First-principles data

IrRh2Co3 (space group Cm, No. 8) / PET-OMat-S (machine-learned potential) / mean atomic volume: 12.7 A^3/atom
AgCuSnSe3 (space group Cm, No. 8), +1.5% uniaxial strain along [100] / PBE+D3 / mean atomic volume: 25.6 A^3/atom
TiNi (space group P4/nmm, No. 129) / PET-OMat-S (machine-learned potential) / mean atomic volume: 13.6 A^3/atom; vs experimental value: TiNi (P21/m): volume 13.73 Å³/atom (diffraction)
GaAlB3N5 (space group R3m, No. 160), +1.5% biaxial strain in the (11-20) plane / PET-OMat-S (machine-learned potential) / mean atomic volume: 8.1 A^3/atom
CoNiCuAl3 (space group Amm2, No. 38) / GGA-PBEsol / mean atomic volume: 12.0 A^3/atom
Cu3Al3N2F6 (space group P-4m2, No. 115), at 8 GPa / GGA-PBE / mean atomic volume: 10.1 A^3/atom
Cu2AsBr (space group P3m1, No. 156), -3% uniaxial strain along [11-20] / GGA-PBE / mean atomic volume: 21.0 A^3/atom
Sn2Si3CGe4 (space group R3m, No. 160) / PET-MAD-S 1.6 (machine-learned potential) / mean atomic volume: 21.8 A^3/atom
MoFe4BSi (space group Cmc21, No. 36) / GGA-PBE / mean atomic volume: 11.1 A^3/atom
RuNi2Cd (space group Fm-3m) / vdW-DF / mean atomic volume: 14.4 A^3/atom
PbAl2O4 (space group Ama2, No. 40) / MACE-MPA-0 (machine-learned potential) / mean atomic volume: 14.8 A^3/atom; vs experimental value: volume 14.14 Å³/atom (diffraction)
Ge2ZrNbO6 (space group Pmm2, No. 25) / PET-OMat-S (machine-learned potential) / mean atomic volume: 14.2 A^3/atom
TaN (space group P63/mmc, No. 194) / GGA-PBE / mean atomic volume: 10.6 A^3/atom; vs experimental value: volume 9.89 Å³/atom (diffraction)
thiospinel CoNi2S4, -1% biaxial strain in the (100) plane / PET-MAD-S 1.6 (machine-learned potential) / mean atomic volume: 14.3 A^3/atom
K2WAgF6 (space group Fm-3m, No. 225) / PET-MAD-S 1.6 (machine-learned potential) / mean atomic volume: 17.2 A^3/atom
InFeO3 (space group R-3c, No. 167) / SevenNet-0 (machine-learned potential) / mean atomic volume: 11.7 A^3/atom; vs experimental value: InFeO3 (P63/mmc): volume 11.67 Å³/atom (296 K, diffraction)
Hg4S2SeTe (space group P1, No. 1), Cm order with 46% unlike pairs / Stillinger-Weber (force field) / mean atomic volume: 27.8 A^3/atom
beta-Zn2V2O7 / GGA-PBE / mean atomic volume: 13.0 A^3/atom; vs experimental value: volume 12.71 Å³/atom (diffraction)
HfZr3O8 (space group Pmm2, No. 25), -1.6% biaxial strain in the (100) plane / PET-MAD-S 1.6+D3(BJ) (machine-learned potential) / mean atomic volume: 10.9 A^3/atom
zincblende SiGe (space group F-43m, No. 216) / PBE+SOC / mean atomic volume: 22.1 A^3/atom
ZrSe2 (space group P42/nmc, No. 137) / SevenNet-l3i5 (machine-learned potential) / mean atomic volume: 24.4 A^3/atom
Lu2ZrN2S2 (space group P-6m2, No. 187) / SevenNet-l3i5 (machine-learned potential) / mean atomic volume: 18.2 A^3/atom
NaBiO2 (space group C2/c, No. 15), +0.75% uniaxial strain along [001] / MACE-MPA-0 (machine-learned potential) / mean atomic volume: 16.0 A^3/atom; vs experimental value: unstrained NaBiO2 (C2/c): volume 15.60 Å³/atom (diffraction)
TbNiSn (space group Pnma, No. 62) / GGA-PBE / mean atomic volume: 20.6 A^3/atom